Computed values

We ran r2SCAN meta-GGA on ZnSrOS [P63mc, #186] and found that its total magnetic moment per atom is 0.00 μB/atom.
When Sn6Mn6Sm [P6/mmm, #191] is calculated with r2SCAN meta-GGA (remark: 4f moments left out; the magnetic order is undecided), the max. atomic moment is 3.79 μ_B, the saturation magnetic polarisation Js is 0.95 T, the magnitude of the spin polarisation P at the Fermi energy is 25 % and the E(lowest non-FM order) − E(FM) is 2 meV per magnetic atom. In the lab, Sn6Mn6Sm (Immm) shows a saturation moment per atom of 1 μB (2 K, magnetization isotherms).
We ran r2SCAN+U on Co2O5P [Imma, #74] and found that its theoretical density is 4.32 g/cc and its energy relative to competing phases is 41 meV/atom.
We ran r2SCAN meta-GGA on Bi2SrBa3O9 [P-3m1, #164] and found that its ΔHf is -2.17 eV atom⁻¹.
We ran DD-RSH-CAM with spin-orbit coupling on Li3LuO3 [Pm-3m] and found that its computed energy band gap is 5.06 eV.
When Rb3As [P63/m, #176] is calculated with r2SCAN meta-GGA, the ΔHf is -0.38 eV atom⁻¹.
We ran GGA-PBE on full-Heusler BiTlLi2 and found that its ΔHf is -0.38 eV atom⁻¹.
When Mo2CrCsO8 [P-3m1, #164] is calculated with r2SCAN+U, the ΔHf is -2.14 eV atom⁻¹.
When Tc2CoCdO6 [R3, #146] is calculated with r2SCAN+U, the max. atomic moment is 2.51 μ_B, the saturation magnetic polarisation Js is 0.30 T and the E(lowest non-FM order) − E(FM) is -84 meV per magnetic atom.
We ran r2SCAN+rVV10 on TaRb3Te5 [P63/m, #176] and found that its total magnetic moment per atom is 0.00 μB/atom.
When ZrCaSiO5 [C2/c, #15] is calculated with r2SCAN meta-GGA, the theoretical density is 3.88 g/cc, the energy relative to competing phases is 21 meV/atom and the cohesive energy is 6.76 eV atom⁻¹.
We ran r2SCAN meta-GGA on BeO [Pm-3n, #223] and found that its computed energy band gap is 5.80 eV. In experiments on BeO (P63mc), the band gap is 10.6 eV.
When Ca(OH)Br [P63mc] is calculated with r2SCAN+D3, the ΔHf is -2.22 eV atom⁻¹.
When SrYMnFeO6 [P-1] is calculated with r2SCAN+U, the computed energy band gap is 1.70 eV.
When Ag2O [P42/mmc, #131] is calculated with GGA-PBE, the total magnetic moment per atom is 0.00 μB/atom.
When scheelite-type CrYO4 is calculated with r2SCAN+U (remark: the magnetic order is undecided), the E(lowest non-FM order) − E(FM) is -0.4 meV per magnetic atom.
We ran r2SCAN+rVV10 on BiAuRb2 [P63/mmc, #194] and found that its elastic shear modulus is 11 GPa and its E is 28 GPa.
When the (1 0 3) Pd2YGe2 surface [I4/mmm, #139] is calculated with r2SCAN meta-GGA, the work function φ is 4.18 eV.
We ran r2SCAN meta-GGA on Sn3RhK [Pm-3m, #221] and found that its theoretical density is 5.84 g/cc, its energy relative to competing phases is 391 meV/atom, its cohesive energy is 3.22 eV atom⁻¹ and its DOS at the Fermi level is 1.05 per eV per atom.
We ran r2SCAN meta-GGA on NbMnCo2 [Fm-3m] and found that its bulk modulus is 189 GPa.
We ran r2SCAN meta-GGA on Al2Fe3Ce [Cmmm, #65] and found that its total magnetic moment per atom is 1.05 μB/atom.
We ran GGA-PBE on Cs3RbTe [Pm-3m] (no spin) and found that its theoretical density is 2.35 g/cc, its cohesive energy is 1.61 eV atom⁻¹ and its DOS at the Fermi level is 0.23 per eV per atom.
We ran HSEsol on Al2Se3 [Cc, #9] and found that its ΔHf is -0.98 eV atom⁻¹. When Al2Se3 (Cc) is measured, the formation enthalpy is -569 kJ/mol (298 K, thermochemical tables).
When Mg3BeSe4 [P-43m] is calculated with HSE06 hybrid DFT, the computed direct band gap is 3.72 eV.
We ran r2SCAN meta-GGA on Ca4Fe2Ti2O11 [Cc] and found that its max. atomic moment is 3.73 μ_B, its saturation magnetic polarisation Js is 0.00 T and its E(lowest non-FM order) − E(FM) is -249 meV per magnetic atom.
We ran GGA-PBE on ZnMgSr [Pnma, #62] and found that its ΔHf is -0.17 eV atom⁻¹.
When VI2Br [Cmcm] is calculated with r2SCAN+rVV10, the total magnetic moment per atom is 0.50 μB/atom.
When W5BP3 [P63/mcm] is calculated with GGA-PBE, the total magnetic moment per atom is 0.00 μB/atom.
We ran r2SCAN meta-GGA on InSiS3 [R-3, #148] (spin-unpolarized) and found that its computed energy band gap is 1.79 eV.
We ran r2SCAN meta-GGA on Sn4IrNa [I4/mcm, #140] and found that its bulk modulus is 32 GPa.
When TcVB2 [Pmc21, #26] is calculated with r2SCAN meta-GGA, the theoretical density is 7.54 g/cc, the energy relative to competing phases is 10 meV/atom, the cohesive energy is 6.49 eV atom⁻¹ and the DOS at the Fermi level is 0.58 per eV per atom.
When NbSeCl [R3m, #160] is calculated with GGA-PBE, the computed ΔE (lowest direct gap − fundamental gap, free-standing 1L) is 0.20 eV, the depth of the highest occupied state below the vacuum level in an isolated layer is 4.79 eV, the ΔE_vac across an isolated layer is 1.08 eV, the computed band gap increase from bulk to freestanding monolayer is 0.10 eV and the total magnetic moment per area of an isolated single layer is 0 μB per nm².